Computed values

compound; space group; case; method; remark; atomic volume [Å³/atom]; experiment
orthorhombic Ti3Cu2Al; Pmmn; -; LDA; -; 14.1; -
HfSTe; P3m1; -; rev-vdW-DF2; -; 26.0; -
triclinic Cd4AsPCl2; P1; -; rev-vdW-DF2; -; 29.0; -
Nb2TaN3; P-6m2; -; SevenNet-l3i5 (machine-learned potential); -; 10.9; -
cubic antiperovskite Cu3PdN; -; -; PBEsol; -; 11.2; -
rhombohedral IrPdSi4; R-3m; at 2 GPa; PBEsol; -; 15.3; -
tetragonal In4NSb3; P-4m2; -; SevenNet-l3i5 (machine-learned potential); -; 29.9; -
In3Ga2As2Sb3; R3m; -; PBE+D3; -; 31.1; -
monoclinic Ta3WC4; C2/c; -; r2SCAN; -; 11.0; -
tetragonal YLi2B2C; I4/mmm; -; PW91; -; 12.9; -
beta-Si3N4; -; +3% uniaxial strain along [11-20]; PBE; -; 10.8; unstrained Si3N4 (P63/m): volume = 10.39 Å³/atom (150 K, diffraction)
trigonal ScGe2SbTe5; P3m1; -; rVV10; -; 30.5; -
monoclinic Ta5NbN3; Cm; +1% biaxial strain in the (001) plane; r2SCAN; -; 13.5; -
gamma-GeTe; -; -; rev-vdW-DF2; -; 27.0; GeTe (Fm-3m): volume = 26.81 Å³/atom (diffraction)
trigonal MgCd2O3; P-3m1; -1% biaxial strain in the (0001) plane; MACE-MPA-0 (machine-learned potential); -; 12.1; -
tetragonal BaCd2PAs; P4mm; -; PBEsol; -; 29.0; -
tetragonal Zr3TiO8; I-42m; +2% biaxial strain in the (110) plane; rigid-ion Morse (force field); -; 11.4; -
cubic PtMg2; Fm-3m; -; PBE; -; 20.6; -
hexagonal W3MoS8; P-6m2; -; GFN1-xTB (tight binding); doubtful: it relaxed to a cell whose proportions differ from the given one's by over 8%; 17.1; -
tetragonal HfZrGe2O8; I-4; -; SevenNet-0+D3(BJ) (machine-learned potential); -; 10.5; -
orthorhombic RbLiTa2O6; Amm2; -; PBE; -; 13.1; -
wurtzite BN; -; at 2 GPa; GFN1-xTB (tight binding); -; 5.9; BN (F-43m) at ambient pressure: volume = 5.91 Å³/atom (diffraction)
orthorhombic BaPbHf2O6; Pmm2; -; PBEsol; -; 14.2; -
t-ZrO2; -; +1.2% biaxial strain in the (001) plane; rigid-ion Morse (force field); doubtful; 11.2; unstrained ZrO2 (P42/nmc): volume = 11.16 Å³/atom (diffraction)